DFT results

Within rMS-RPBEl, CaIr2Ga2 [P4/mbm] is found to have an atomic volume of 16.3 A^3/atom.
Within r2SCAN, MgSiCl₆ [R3̄, #148] is found to have an atomic volume of 21.0 A^3/atom.
MnCo₇ [P6̄m2, #187] was studied in PBEsol (remark: doubtful), where its atomic volume equals 10.3 A^3/atom.
W₂CoNiAl₄ [P4mm, #99] was studied in PET-OMat-S (machine-learned potential), where its atomic volume equals 13.7 A^3/atom.
In the lab, unstrained V3Sn (P63/mmc) shows a volume of 15.99 Å³/atom (diffraction). D019 V₃Sn (-1% biaxial strain in the (0001) plane) was studied in r2SCAN, where its atomic volume equals 15.2 A^3/atom.
U₂Rh₂Sn [P4/mbm, #127] (+1.5% biaxial strain in the (001) plane) was studied in PET-OMat-S (machine-learned potential), where its atomic volume equals 20.9 A^3/atom.
Within PBEsol+U, ZnSnAsP [I212121] (+3.6% uniaxial strain along [100]) is found to have an atomic volume of 23.7 A^3/atom.
As measured, C12H9NOS2 (P21/c) has a volume of 11.04 Å³/atom (100 K, diffraction). C₁₂H₉NOS₂ [P2₁/c, #14] was studied in r²SCAN+D3(BJ), where its atomic volume equals 10.7 A^3/atom.
CuSiNS [R3m, #160] was studied in PET-MAD-S 1.6 (machine-learned potential), where its atomic volume equals 19.5 A^3/atom.
Within HSE06, Ti₃TaTl₂C₂ [P3m1, #156] (at 6 GPa) is found to have an atomic volume of 14.6 A^3/atom.
Ag₈CuBi₃ [P3m1, #156] was studied in SevenNet-0 (machine-learned potential), where its atomic volume equals 21.9 A^3/atom.
Within PBEsol, MgLi₂SiS₂Se₂ [P1, #1] is found to have an atomic volume of 21.5 A^3/atom.